Crystal; Space group; Case; Theory; Result; measured
NbRu4Al; F-43m; -; HSE06; lowest zone-center optical phonon frequency (negative if imaginary) -107.8 1/cm; -
Au7Ni; I4/mmm; -; PET-OMat-S (machine-learned potential); lowest zone-center optical phonon frequency (negative if imaginary) 52.83 1/cm; -
Sn₂TeS₆; P3̄1m; -; MACE-MPA-0+D3(BJ) (machine-learned potential); lowest zone-center optical phonon frequency (negative if imaginary) 67.10 1/cm; -
Mg2GeO4; I-42d; on the lattice of Mg2SiO4; PBEsol; "lowest zone-center optical phonon frequency (negative if imaginary) 95.25 1/cm; ⟨ε∞⟩ 3.159; polarization-averaged long-wavelength refractive index 1.778; birefringence (ne − no) -0.054"; unstrained Mg2GeO4 (Fd-3m): refractive index 1.769 (powder, at 589 nm, grain immersion in white light)
Al₅CuAgIr; P3m1; -; MACE-MPA-0 (machine-learned potential); lowest zone-center optical phonon frequency (negative if imaginary) 54.52 1/cm; -
PdAg2S; Cmcm; -; PBEsol; lowest zone-center optical phonon frequency (negative if imaginary) 36.81 1/cm; -
RuV₇; Im3̄m; -; PBEsol; lowest zone-center optical phonon frequency (negative if imaginary) 199.5 1/cm; -
Pt₅Co₃Ti; Imm2; -; SevenNet-l3i5 (machine-learned potential); lowest zone-center optical phonon frequency (negative if imaginary) 77.16 1/cm; -
AuAg₉; Pmmm; -; EAM (force field); lowest zone-center optical phonon frequency (negative if imaginary) 26.50 1/cm; -
Ba₂CN₂Cl₂; C2/m; -; PBEsol; lowest zone-center optical phonon frequency (negative if imaginary) 67.00 1/cm; -
ScMn2; Fd-3m; -; MACE-MPA-0 (machine-learned potential); lowest zone-center optical phonon frequency (negative if imaginary) 94.37 1/cm; -
Ti₂Sr₂Sb₂OF₂; I4/mmm; +2.25% biaxial strain in the (001) plane; r2SCAN; lowest zone-center optical phonon frequency (negative if imaginary) 74.75 1/cm; -
ZnHg₃Se₃Te; Pm; -; Stillinger-Weber (force field); lowest zone-center optical phonon frequency (negative if imaginary) 48.31 1/cm; -
In₃La; Pm3̄m; -; WC; lowest zone-center optical phonon frequency (negative if imaginary) 67.15 1/cm; -
InCuAu₂; I4̄m2; -; PBEsol; lowest zone-center optical phonon frequency (negative if imaginary) 68.21 1/cm; -
Zn2STe; R3m; -; Stillinger-Weber (force field); lowest zone-center optical phonon frequency (negative if imaginary) 84.84 1/cm; -
PbFI; -; sheet; r2SCAN; lowest zone-center optical phonon frequency (negative if imaginary) 39.92 1/cm; -
MoNb₂Si₂; P4/mbm; -; HSE06; lowest zone-center optical phonon frequency (negative if imaginary) 130.1 1/cm; -
PdPtCo₂Si₂; P4̄m2; -; PBEsol; lowest zone-center optical phonon frequency (negative if imaginary) 111.4 1/cm; -
Al₄CoCr₃; P4/mmm; -; PET-OMat-S (machine-learned potential); lowest zone-center optical phonon frequency (negative if imaginary) 125.6 1/cm; -
FeMoTi₆; I4/mmm; -; PET-OMat-S (machine-learned potential); lowest zone-center optical phonon frequency (negative if imaginary) 123.3 1/cm; -
PdAg6; R-3m; -; PET-OMat-S (machine-learned potential); lowest zone-center optical phonon frequency (negative if imaginary) 65.71 1/cm; -
In₃Ba; Pm3̄m; -; LDA; lowest zone-center optical phonon frequency (negative if imaginary) 38.61 1/cm; -
Co₅Ge; P3̄m1; -; MACE-MPA-0 (machine-learned potential); lowest zone-center optical phonon frequency (negative if imaginary) 65.65 1/cm; -